Simulation summary

* Hf3AlBiN2 (Pmma): r2SCAN volume 16.3 Å³/atom
* Ba<sub>4</sub>Cd<sub>4</sub>Ge<sub>19</sub> (I-43m, no. 217): r2SCAN volume 24.6 Å³/atom
* orthorhombic Na<sub>2</sub>CrO<sub>4</sub> (Cmcm, no. 63): revTPSS volume 14.1 Å³/atom [observed: volume 13.84 Å³/atom (diffraction)]
* ordered Cd<sub>0.25</sub>Zn<sub>0.75</sub>Se (P-43m, no. 215): r2SCAN+rVV10 volume 23.8 Å³/atom
* GaAsSe<sub>3</sub> (P3m1, no. 156): r2SCAN+rVV10 volume 24.4 Å³/atom
* ScTi<sub>8</sub>O<sub>6</sub> (P-3m1, no. 164): r2SCAN volume 11.4 Å³/atom
* Mn<sub>3</sub>O(SeO<sub>3</sub>)<sub>3</sub> (C2/m, no. 12): r2SCAN volume 13.9 Å³/atom
* Ni2Pt9CuZn3Al (Pmmm): r2SCAN volume 14.0 Å³/atom
* Ni<sub>6</sub>InTe<sub>2</sub> (I4mm, no. 107): r2SCAN volume 15.1 Å³/atom
* KNa<sub>2</sub>Sc<sub>4</sub>Cu<sub>5</sub>Sn<sub>5</sub> (P3m1, no. 156): r2SCAN+rVV10 volume 23.6 Å³/atom
* SrMg<sub>15</sub>O<sub>16</sub> (Im-3m, no. 229): r2SCAN volume 9.8 Å³/atom
* WB<sub>6</sub>O<sub>12</sub> (R-3, no. 148): r2SCAN volume 14.1 Å³/atom
* Sc<sub>2</sub>BiSb (R-3m, no. 166): r2SCAN+rVV10 volume 25.9 Å³/atom
* K2BaCaH6 (P21/c): r2SCAN volume 20.5 Å³/atom
* Mg<sub>2</sub>PtO<sub>4</sub> (Imma, no. 74): r2SCAN volume 11.0 Å³/atom
* CsNb2AsS2 (P-6m2): r2SCAN+rVV10 volume 20.6 Å³/atom
* Na<sub>2</sub>CdTe<sub>2</sub> (Cmc2<sub>1</sub>, no. 36): r2SCAN+rVV10 volume 29.5 Å³/atom
* K<sub>4</sub>La<sub>10</sub>Te<sub>11</sub> (P-3m1, no. 164), without spin polarization: r2SCAN+rVV10 volume 39.2 Å³/atom
* CsZr<sub>14</sub>S<sub>12</sub> (Cmmm, no. 65): r2SCAN volume 20.9 Å³/atom
* NaCu<sub>3</sub>HfSnO<sub>6</sub> (C2, no. 5): r2SCAN volume 13.4 Å³/atom
* KMg<sub>2</sub>BiTe (Pnma, no. 62): HSE06+D3 volume 31.5 Å³/atom
* Ni2AlSi2 (P-3m1): r2SCAN volume 12.5 Å³/atom
* CsAgTe (Cmcm, no. 63): r2SCAN+rVV10 volume 41.0 Å³/atom
* Ca<sub>7</sub>Cu<sub>16</sub>NiO<sub>32</sub> (C2, no. 5): r2SCAN+U volume 10.8 Å³/atom
* Li<sub>3</sub>Cd<sub>28</sub>VSe<sub>32</sub> (R3, no. 146): r2SCAN+rVV10 volume 27.8 Å³/atom
* HgSi<sub>2</sub>O<sub>4</sub> (P-3m1, no. 164): HSE06 volume 20.9 Å³/atom
* Ga<sub>17</sub>Sn<sub>6</sub>SbO<sub>40</sub> (P1, no. 1): r2SCANh volume 11.8 Å³/atom
* NiHfO<sub>4</sub> (P2/c, no. 13): r2SCAN volume 9.9 Å³/atom
* Sc<sub>3</sub>Hf<sub>4</sub>N<sub>8</sub> (R-3m, no. 166): r2SCAN+rVV10 volume 11.8 Å³/atom
* NiNbF<sub>8</sub> (P2/c, no. 13): r2SCAN+rVV10 volume 12.7 Å³/atom
* sulvanite-type Cu<sub>3</sub>TaSe<sub>4</sub>: r2SCAN+rVV10 volume 22.1 Å³/atom
* BaAgCuTe<sub>2</sub> (P4/nmm, no. 129): HSE06+D3 volume 25.8 Å³/atom